Simulation summary

| compound | symmetry | case | expt. | method | result |
|---|---|---|---|---|---|
| cubic Cu$_2$Te | - | - | - | r2SCAN+D4 | average volume per atom 18.8 A^3/atom |
| strontium thorium hafnium oxide (SrThHf$_2$O$_7$) | Imma, #74 | temperature: 300 | - | Boltzmann equation in PET-MAD, on a structure that the potential relaxed and DFT didn't | ratio of coherences' conductivity κ$_C$ to total lattice thermal conductivity at 300 K (Boltzmann equation, machine-learned force field) 18.72 %; Γ$_{4ph}$/Γ$_{total}$ of heat-carrying modes (300 K, BTE, ML potential) 5.9 %; phonon mean free path at 50% cumulative lattice thermal conductivity at 300 K (BTE, machine-learning potential) 16.3 nm; lattice thermal conductivity κ$_a$ at 300 K (Boltzmann transport, ML potential) 2.87 W/m·K; lattice thermal conductivity κ$_b$ at 300 K from BTE calculations with an ML potential 3.36 W/m·K; κ$_L$ along c at 300 K (MLIP-BTE) 2.77 W/m·K |
| NiPtS$_2$Br$_2$ | P-3m1, #164 | temperature: 300 | - | Boltzmann equation in the hybrid HSE06+D3 | average phonon linewidth as a percentage of frequency at 300 K from a BTE calculation at the HSE06 level 0.63 %; off-diagonal fraction κ$_{OD}$/κ$_L$ at 300 K from phonon Boltzmann transport at the HSE06 level 0.28 % |
| Na$_4$Ca$_4$Mn$_8$Sn$_3$Sb$_5$ | P4mm, #99 | - | - | r²SCAN | average volume per atom 24.8 A^3/atom |
| HfNb12O29 | I-4m2 | (105) surface | - | r²SCAN | surface energy per unit area 0.93 J/m² |
| calcium bismuth sulfide (CaBi$_6$S$_4$) | R-3m, #166 | - | - | r²SCAN | D$_{calc}$ 7.14 g/cc; energy relative to competing phases 53 meV per atom; atomisation energy per atom 3.10 eV per atom; DOS at the Fermi level 0.11 per eV per atom |
| beryllium platinum telluride (Be$_5$PtTe$_6$) | P-4m2, #115 | - | - | r²SCAN | bulk modulus B 64 GPa |
| InGaF6 | R-3 | - | - | r²SCAN | ε$_{elec}$ from r2SCAN 2.24 |
| aluminum titanium molybdenum nitride (AlTi$_3$Mo$_2$N$_3$) | P4/mmm, #123 | (0 0 1)-oriented surface | - | r²SCAN | surface energy per unit area 1.56 J/m² |
| lead tin oxide (PbSn$_2$O$_6$) | Pbcn, #60 | (3 1 0)-oriented surface | - | r²SCAN | surface energy per unit area 1.29 J/m² |
| bismuth tin telluride (BiSnTe$_2$) | R-3m, #166 | - | - | r2SCAN+rVV10 | formation enthalpy -0.14 eV per atom |
| CdGa$_2$GeAs$_4$ | I-42m, #121 | - | - | r2SCAN+rVV10 | formation enthalpy -0.28 eV per atom |
| Cs$_2$Nd$_2$(SeO$_3$)(TeO$_3$)I$_4$ | P2$_1$/m, #11 | temperature: 300 | - | r²SCAN | lattice thermal conductivity along the c axis at 300 K (BTE, r2SCAN) 0.23 W/m·K |
| magnesium oxide (MgO$_2$) | Pnnm, #58 | - | - | r²SCAN | modulus of rigidity (G) 85 GPa; Young's modulus 212 GPa |
| InS | Pbca | - | InS (Pnnm): volume 23.29 Å³/atom (diffraction) | r²SCAN | average volume per atom 26.0 A^3/atom |
| CsSnBi | Pnma | temperature: 300 | - | Boltzmann equation in r2SCAN | average lattice thermal conductivity at 300 K (r2SCAN) 0.14 W/m·K; worst-direction phonon thermal conductivity k$_{ph}$ at 300 K (Boltzmann transport, r2SCAN) 0.12 W/m·K; κ$_L$,max/κ$_L$,min at 300 K (r2SCAN, BTE) 1.31; mean phonon Γ/ω at 300 K (r2SCAN BTE) 7.73 %; coherence fraction κ$_C$/(κ$_P$ + κ$_C$) at 300 K from r2SCAN BTE calculations 34.38 % |